When hafnium dioxide [Pca21] (+4.5% shear deformation between [100] and [010]) is calculated with DFT (PBE), the hole mass (harmonic mean over directions) is 1.681 m_e.
When YVAs2 [P4/mmm] (+3% (001) biaxial strain, out-of-plane dimension fixed) is calculated with DFT (PBEsol), the mean distance to the nearest neighbour is 2.716 Å, the shortest distance from Y to its first shell of neighbours is 2.716 Å and the longest distance from Y to its first shell of neighbours is 2.813 Å.
We ran PET-MAD-S 1.6+D3(BJ) (machine-learned potential) on Ca4ZnO5 [I4/mmm] (+1.5% uniaxial strain along [001]) and found that its energy relative to the unstrained cell is 1.819 meV/atom and its uniaxial stress, positive in tension is 2.934 GPa.
We ran DFT (PBEsol) on Al3InB2N6 [P1] and found that its lattice constant a is 4.761 Å, its lattice constant b is 5.201 Å, its lattice constant c is 5.216 Å, its density is 4.465 g/cm³ and its mean distance to the nearest neighbour is 1.712 Å.
When MgAu3 [P63/mmc] is calculated with DFT (PBEsol), the volume is 16.9 Å³ per atom. In experiments on MgAu3 (Cmcm), the volume is 16.92 Å³/atom (diffraction).
We ran PET-OMat-S (machine-learned potential) on Pb3STe2 [I4/mmm] and found that its volume is 32.8 Å³ per atom.
When lead titanium oxide [R3m] is calculated with DFT-LDA, the lowest optical phonon at the zone centre (negative if imaginary) is 51.86 cm⁻¹.
When MgScSe2I [I-4m2] (1.5 GPa) is calculated with DFT (PBEsol), the volume is 27.9 Å³ per atom.
When Cd4TeSe3 [P-43m] (on the lattice of Hg4TeSe3) is calculated with PET-OMAD-S (machine-learned potential), the longitudinal speed of sound in a polycrystal is 3.388 km/s, the transverse speed of sound in a polycrystal is 1.646 km/s and the elastic Debye temperature is 176.7 K.
We ran rSCAN on CuAlO2 [I-42d] (remark: doubtful: it includes the strain energy of another functional's geometry) and found that its formation energy is -2.15 eV per atom.
When NaHg2 [Fd-3m] is calculated with DFT (PBEsol), the volume is 25.1 Å³ per atom. In the lab, NaHg2 (P6/mmm) shows a volume of 23.58 Å³/atom (diffraction).
When CdZnSe2 [R3m] is calculated with PBEsol+D3, the volume is 24.9 Å³ per atom.
We ran revPBE+D3(BJ) on rock-salt indium monoarsenide [Fm-3m] and found that its bulk modulus is 74 GPa. When InAs (Fm-3m) is measured, the bulk modulus is 40.6 GPa (rock-salt, high-pressure phase, extrapolated to zero pressure, EDXD).
When AlAsO4 [P3121] (+3% biaxial strain in the (0001) plane, other dimensions held) is calculated with PBE+D3(BJ), the calculated smallest direct gap is 3.737 eV.
When FeCo3Zn4O8 [Cm] is calculated with PBE+U, the volume is 12.4 Å³ per atom.
We ran DFT-LDA on hafnium(IV) silicate [I-4m2] ((001)-plane biaxial strain: +1.5%) and found that its lowest optical phonon at the zone centre (negative if imaginary) is 130.7 cm⁻¹, its mean electronic relative permittivity is 3.883, its long-wavelength refractive index (mean over directions) is 1.970 and its birefringence (extraordinary less ordinary index) is 0.033. Measurements on unstrained HfSiO4 (phase not stated) find an electronic permittivity of 3.8.
We ran PBE0@PBE on rock-salt rubidium iodide and found that its calculated smallest direct gap is 5.516 eV. Experiment gives it a band gap of 6.24 eV (from Wannier series limit, n=1 and 2 lines, optical exciton series).
We ran DFT (PBE) on fluorite-type CoSi2 [Fm-3m] (at 1.5 GPa) and found that its density of states within about 0.2 eV of the Fermi level is 0.350 states/eV per atom and its mean Fermi velocity is 7.369 10⁵ m/s.
We ran r2SCAN meta-GGA on palladium monosilicide [F-43m] and found that its density of states within about 0.2 eV of the Fermi level is 0.420 states/eV per atom, its mean Fermi velocity is 10.17 10⁵ m/s and its energy relative to the P213 structure is 303.8 meV/atom.
When VMo2Mn3C4 [Amm2] is calculated with DFT (PBE), the largest spin moment on one atom is 2.010 μB.
We ran DFT-LDA on Na3AuI4 [R-3m] and found that its calculated smallest direct gap is 1.221 eV.
We ran DFT-LDA on Ge2SbGaTe5 [P3m1] (-1.5% biaxial strain in the (0001) plane) and found that its density of states within about 0.2 eV of the Fermi level is 0.333 states/eV per atom.
We ran DFT (PBE) on Ta2O5 [Cmmm] (started as Cmmm) (remark: without LO-TO splitting) and found that its highest zone-center phonon is 827 cm⁻¹.
We ran DFT (PBEsol) on ZnSnS2 [R-3m] and found that its volume is 19.6 Å³ per atom.